Computed values

Experimentally, W0.5Mo0.5S2 (alloy, P63/mmc) has an optical gap of 1.87 eV (1 layer, reflectance contrast at room temperature). At the HSE12s level, a two-dimensional crystal of ordered W$_{0.5}$Mo$_{0.5}$S$_{2}$ (Cm) (1 layer) shows a calculated bandgap energy of 2.09 eV. According to PBEsol, the (101) surface of TiVZn4 (P4/mmm) (10.6 Å film) has a calculated bandgap energy of 0.00 eV. At the HISS level, CaAg2SiSe4 (I222) shows a calculated bandgap energy of 1.34 eV. At the r²SCAN+rVV10 level, the (010) surface of Ga2AlBAs4 (Cm) (5.7 Å film) shows a calculated bandgap energy of 0.23 eV.